crystal	symmetry	system	method	remark	volume [Å³/atom]	observed
CoCu3	P-6m2, #187	-	EAM (force field)	-	11.7	-
MnFe7	Cmmm	+1% biaxial strain in the (010) plane	SevenNet-l3i5 (machine-learned potential)	-	11.5	-
ordered Si0.5Ge2.5N4	Pm, #6	+1.5% (010) biaxial strain	PBEsol	-	12.5	-
Pd5SeZn	P4/mmm, #123	-	PBEsol	-	15.2	-
Pb2SeTe	Pmc21	-	PBEsol	-	32.1	-
CdTe	-	-	PBE	-	36.3	volume 34.01 Å³/atom (diffraction)
Ag2CuSn	Pmn2_1, #31	+0.8% (100) biaxial strain	MACE-MPA-0 (machine-learned potential)	-	17.9	-
rock-salt ClLi	-	+1% [111] uniaxial strain	r2SCAN	doubtful	16.9	unstrained ClLi (Fm-3m): volume 17.00 Å³/atom (diffraction)